1. TiS [P-6m2], Au(Ti), 1 out of 18: r²SCAN length of lattice vector a 3.294 Å, c-axis length 3.214 Å, mean dopant–neighbour distance over the 6 closest atoms 2.638 Å, relative change in mean atomic volume 1.819 %
2. Au₃Yb(100) slab [Pmmn], film 9.9 angstroms in thickness: r²SCAN surface energy 0.88 J m-2
3. IrFeTi₂(110) slab [Fm-3m], film 8.5 angstroms in thickness: r²SCAN (remark: doubtful) density of electronic states g(E) within roughly 0.2 eV on either side of the Fermi level 0.666 states/eV per atom, electron spin polarization in an energy window around EF -20.64 %, highest spin magnetic moment among all atomic sites 2.344 μB
4. Ga₃In₄Sr [P4/mmm], Li(Ga) (5-fold site), 1 out of 12: HISS density of electronic states g(E) within roughly 0.4 eV on either side of the Fermi level 0.260 states/eV per atom
5. Zn₂CdSe₂Te [P3m1]: PBEsol C13 34.97 GPa, C33 99.01 GPa, C44 18.13 GPa, Poisson's ratio (Hill) 0.326, polycrystalline longitudinal elastic wave velocity vl 3.843 km/s, speed of sound (shear waves, polycrystal) 1.953 km/s
6. Pb₅Se₂Te₃(11-20) slab [R-3m], film 6.7 angstroms in thickness: r²SCAN ionization potential 4.56 eV
7. TiZrBa₂O₆ [P4mm]: GW (G0W0 from r2SCAN) calculated largest energy gap near the Fermi level 4.119 eV, calculated occupied-unoccupied gap 4.119 eV; vs experiment: TiZrBa2O6 (alloy, Pm-3m): band gap 3.3 eV (diffuse reflectance)
8. ScTi2Ru3 [P4/mmm], (110) surface, 8.7 Å film: r2SCAN+SOC calculated VBM–CBM gap 0.00 eV
9. TiNb5Mo6 [Immm]: PET-MAD-S 1.6 (machine-learned potential) Hill-averaged shear modulus GH 54.70 GPa, E_Hill 146.2 GPa, Poisson's ratio (Hill) 0.337, polycrystalline longitudinal elastic wave velocity vl 4.972 km/s, speed of sound (shear waves, polycrystal) 2.467 km/s, Debye temperature from elastic constants 322.1 K
10. Cu₂SrSiS₄ [I-42m], Sb(Si), 1 out of 4: r²SCAN length of lattice vector a 6.204 Å, c-axis length 8.523 Å, mean dopant–neighbour distance over the 4 closest atoms 2.488 Å, relative change in mean atomic volume 3.764 %
11. NiAu4Cu5 [P4/mmm], (110) surface, 4.1 Å film: r2SCAN+rVV10 calculated VBM–CBM gap 0.00 eV
12. CuTi₅ [Cmmm]: optB88-vdW density of electronic states g(E) within roughly 0.2 eV on either side of the Fermi level 1.561 states/eV per atom